GFN1-xTB (tight binding) predicts that W2MoReS8 (P-6m2) (at 2 GPa) (remark: doubtful: it relaxed to a cell whose proportions differ from the given one's by over 8%) has a mean atomic volume of 17 Å³/atom.
r²SCAN predicts that In2Cr2Ga2O9 (Pbam) has a magnetization M of 0.4 Bohr magnetons per atom.
GGA-PBEsol gives CdCoB2 (Amm2) (at 7.5 GPa) an a of 2.914 Å, a b of 2.694 Å, a unit-cell parameter c of 10.38 Å, a ρ of 7.862 g/cc, a mean NN distance of 1.996 Å and a smallest first-neighbour distance of cadmium of 2.601 Å.
PBE+D3(BJ) predicts that zirconium tetrachloride (P2/c) has a ρ of 2.808 g/cc, an a of 6.323 Å, a b of 7.408 Å, a unit-cell parameter c of 6.208 Å, a lattice angle β of the conventional cell of 108.6 degrees and a ⟨d⟩ from the Zr site to its 6 NNs of 2.501 Å. Experimentally, it has a density of 2.803 g/cm³ (monoclinic, 288 K) and a = 6.361, b = 7.407, c = 6.256 Å (X-ray diffraction, on the paper's own axes).
PBE0@PBE predicts that a sheet of Pb3SO6 has a calculated direct band gap of 4.547 eV.
LDA predicts that ReMoS2Te2 (P3m1) has a density of electronic states g(E) within roughly 0.4 eV on either side of the Fermi level of 0.443 states/eV per atom.
GFN1-xTB (tight binding) gives InGaN2 (R3m) (remark: without LO-TO splitting) a highest phonon wavenumber at q = 0 (without LO–TO splitting) of 465 cm-1.
r²SCAN predicts that Ru6Ta5Ti (P2/m) (-3% biaxial strain in the (010) plane, other dimensions held) has a density of electronic states g(E) within roughly 0.4 eV on either side of the Fermi level of 0.534 states/eV per atom, a strain energy of 58.44 meV per atom and an average in-plane stress (tensile positive) of -21.27 GPa.
GGA-PBE predicts that Pb9Mn4Dy7Er4 (Cmmm) has a heat of formation of -0.2 eV per atom.
GGA-PBE gives Ge11Si (P3m1) an elastic constant C44 of 37.80 GPa.
MACE-MPA-0 (machine-learned potential) predicts that Hf2Si2SeS (P4mm) has an elastic constant C44 of 100.8 GPa, a Poisson's ratio (Voigt–Reuss–Hill average) of 0.219, a longitudinal wave velocity of the polycrystalline aggregate of 5.475 km/s, a polycrystalline transverse sound velocity of 3.284 km/s and a Debye temperature from elastic constants of 418.0 K.
PET-OMat-S (machine-learned potential) gives cuprite cuprous oxide (+1.5% uniaxial strain along [111]) a mean atomic volume of 13 Å³/atom. Measurements on unstrained Cu2O (Pn-3m) find a volume of 12.97 Å³/atom (diffraction).